{"compound": "LuMoO4Br", "space_group": "P-1", "system": "+1.6% [001] uniaxial strain, lateral dimensions fixed", "method": "PBEsol", "energy relative to the unstrained cell [meV/atom]": 1.527, "uniaxial stress, positive in tension [GPa]": 1.767}
{"compound": "BeCdSe2", "space_group": "Pmc21", "method": "PBEsol", "electron effective mass [electron masses]": 0.15}
{"compound": "Zr2VSi2Ge", "space_group": "Cmmm", "method": "HSE06", "remark": "without LO-TO splitting", "highest zone-center phonon [cm⁻¹]": 390}
{"compound": "MgCdZnSe3", "space_group": "R3m", "method": "SevenNet-l3i5+D3(BJ) (machine-learned potential)", "elastic constant C44 [GPa]": 11.30, "Poisson's ratio (Hill average)": 0.375, "longitudinal speed of sound in a polycrystal [km/s]": 3.846, "transverse speed of sound in a polycrystal [km/s]": 1.718, "elastic Debye temperature [K]": 195.3}
{"compound": "Mo2ZrCN2", "space_group": "I4/mmm", "method": "PBEsol", "calculated band gap [eV]": 0.00}
{"compound": "Ga2IBr3", "space_group": "Cm", "method": "rVV10", "mean distance from I to its nearest neighbour [Å]": 2.552, "mean distance from Br to its nearest neighbour [Å]": 2.471}
{"compound": "Hf3NbPd8", "space_group": "Immm", "method": "HSE06", "volume [Å³ per atom]": 16.6}
{"compound": "PdAg2Sn4", "space_group": "R-3m", "method": "LDA", "calculated band gap [eV]": 0.00}
{"compound": "Mg2ZnO3", "space_group": "P3m1", "system": "at 3 GPa", "method": "PBEsol", "remark": "without LO-TO splitting", "highest zone-center phonon [cm⁻¹]": 648}
{"compound": "BaCu2Si", "space_group": "R-3m", "method": "PBEsol", "phonon-limited resistivity at 300 K [μΩ cm]": 28.2}
{"compound": "Hf2N2S", "space_group": "Immm", "system": "-3.6% uniaxial strain along [010]", "method": "LDA", "calculated smallest direct gap [eV]": 2.041}
{"compound": "TiMo5Sb2", "space_group": "P-4m2", "method": "HSE06", "formation energy [eV per atom]": -0.12}
{"compound": "wurtzite ZnSe", "system": "ε_biax = +1% in the (11-20) plane", "method": "PBEsol", "volume [Å³ per atom]": 22.7, "expt.": "unstrained ZnSe (P63mc): volume 22.39 Å³/atom (diffraction)"}
{"compound": "Mn3Pt", "space_group": "P63/mmc", "method": "MACE-MPA-0 (machine-learned potential)", "formation energy [eV per atom]": -0.19}
{"compound": "Al", "method": "PET-OMat-S (machine-learned potential)", "volume [Å³ per atom]": 16.4, "expt.": "volume 16.41 Å³/atom (diffraction)"}
{"compound": "Ti3Fe3Ir3In2Ga", "space_group": "Imm2", "method": "MACE-MPA-0 (machine-learned potential)", "formation energy [eV per atom]": -0.40}
{"compound": "AgCuHfSe3", "space_group": "Cmcm", "method": "HSE06", "calculated smallest direct gap [eV]": 0.989}
{"compound": "davemaoite (CaSiO3)", "space_group": "Pm-3m", "system": "ε_biax = +3% in the (110) plane", "method": "WC", "calculated smallest direct gap [eV]": 4.032}
{"compound": "K4SiGeP4", "space_group": "I222", "system": "+2% [001] uniaxial strain", "method": "HSE06", "calculated smallest direct gap [eV]": 2.275}
{"compound": "MgScIrPt", "space_group": "P4mm", "method": "WC+SOC", "remark": "doubtful", "mean Fermi velocity [10⁵ m/s]": 3.991}
{"compound": "rock-salt MgSe", "space_group": "Fm-3m", "system": "-0.75% uniaxial strain along [111]", "method": "SCAN+rVV10", "volume [Å³ per atom]": 20.1}
{"compound": "Cd3ZnSeTe3", "space_group": "R3m", "method": "PET-OMAD-S (machine-learned potential)", "lowest optical phonon at the zone centre (negative if imaginary) [cm⁻¹]": 23.85}
{"compound": "alpha-SnS", "system": "ε_biax = +3% in the (001) plane", "method": "QSGW", "calculated smallest direct gap [eV]": 1.966, "expt.": "unstrained SnS (alpha-SnS, orthorhombic Pnma): smallest direct gap 1.3 eV (single crystal, 300 K, spectroscopic ellipsometry)"}
{"compound": "Li4Sr3SnPbN6", "space_group": "Cm", "method": "r²SCAN+rVV10", "remark": "doubtful: it includes the strain energy of another functional's geometry", "formation energy [eV per atom]": -0.52}